First-principles data

crystal & space group & case & method & result & measured \\
\hline
AlAsSiSe & P3m1, trigonal & - & rVV10 & theoretical minimum direct band gap 0.916 eV & - \\
Al2O3 & R3m & +2.4% biaxial strain in the (10-10) plane & M06-SX & theoretical minimum direct band gap 6.420 eV & unstrained Al2O3 (α (sapphire), R-3c): band gap 8.8 eV \\
NaAgSe & F$\bar{4}$3m, cubic & - & sX-LDA & theoretical minimum direct band gap 0.988 eV & - \\
LaLuO$_{3}$ & P$\bar{6}$m2, hexagonal & - & MS2 & theoretical minimum direct band gap 2.275 eV & LaLuO3 (Pnma): optical gap 5.6 eV (at an unstated temperature, on a single crystal) \\
Cs$_{2}$TlVSe$_{4}$ & I$\bar{4}$2m, tetragonal & at 1 gigapascals & DFT-HSE06 & theoretical minimum direct band gap 2.427 eV & - \\
CaZn$_{4}$Se$_{4}$Te & Imm2, orthorhombic & +3% [100]/[010] shear strain & DFT (LDA) & theoretical minimum direct band gap 1.095 eV & - \\
Cd$_{7}$S$_{4}$TeSe$_{2}$ & Cm, monoclinic & - & DFT-HSE06 & theoretical minimum direct band gap 1.228 eV & - \\
Al$_{2}$SSe$_{2}$ & Imm2, orthorhombic & - & HSE06+D3(BJ) & theoretical minimum direct band gap 3.214 eV & - \\
AgBiOSe & P4/nmm & - & rVV10 & theoretical minimum direct band gap 0.520 eV & - \\
Al$_{2}$ZnSnN$_{4}$ & Pm, monoclinic & cell parameters taken from Sc$_{2}$ZnSnN$_{4}$ & DFT-HSE06 & theoretical minimum direct band gap 1.705 eV & - \\
SrClBr & R$\bar{3}$m, rhombohedral & - & DFT-HSE06 & theoretical minimum direct band gap 6.188 eV & - \\
H$_{2}$HgF$_{4}$ & C2/m, monoclinic & at 1.5 gigapascals & PBE0 & theoretical minimum direct band gap 5.320 eV & - \\
RbCsSc$_{2}$Te$_{4}$ & P$\bar{6}$m2, hexagonal & - & DFT-PBEsol & theoretical minimum direct band gap 1.299 eV & - \\
K$_{2}$YSbTe$_{4}$ & P2/m, monoclinic & - & GW (G0W0@r²SCAN) & theoretical minimum direct band gap 2.018 eV & - \\
CaZnAsH & R$\bar{3}$m, rhombohedral & - & DFT-HSE06 & theoretical minimum direct band gap 2.752 eV & - \\
LiHfIrPb & F-43m & - & DFT (LDA) & theoretical minimum direct band gap 1.336 eV & - \\
AlTaO$_{4}$ & F$\bar{4}$3m, cubic & cell parameters taken from GaTaO$_{4}$ & DFT-HSE06 & theoretical minimum direct band gap 6.364 eV & - \\
cubic GaSb & - & under biaxial strain of +2% in the (001) plane, other dimensions fixed & DFT-HSE06 & theoretical minimum direct band gap 0.400 eV; ΔE vs. the undeformed cell 7.855 meV per atom; ⟨σ$_{∥}$⟩ (tension positive) 2.377 GPa & unstrained GaSb (cubic, F-43m): band gap 0.7 eV (300 K) \\
ZrAs$_{2}$O$_{6}$F$_{2}$ & P$\bar{3}$m1, trigonal & - & r²SCAN+rVV10 & theoretical minimum direct band gap 4.572 eV & - \\
Cs$_{2}$ZnH$_{4}$ & I4/mmm, tetragonal & - & DFT-HSE06 & theoretical minimum direct band gap 2.820 eV & - \\
InGa$_{2}$As$_{3}$ & C222, orthorhombic & - & DFT-r2SCAN & theoretical minimum direct band gap 0.480 eV & - \\
MgCdHg3S5 & R3m & - & DFT-HSE06 & theoretical minimum direct band gap 1.130 eV & - \\
GaAl$_{3}$N$_{4}$ & R3m, rhombohedral & under biaxial strain of +2% in the (0001) plane, other dimensions fixed & RS-DDH & theoretical minimum direct band gap 4.671 eV & GaAl3N4 (alloy, P63mc): band gap 5.2 eV (film, doped, 295 K, photoluminescence) \\
2H-SiC & P63mc & -4.5% uniaxial strain along [0001], other dimensions held & DD-RSH-CAM & theoretical minimum direct band gap 5.012 eV & unstrained SiC (cubic, F-43m): smallest direct gap 6.0 eV (300 K) \\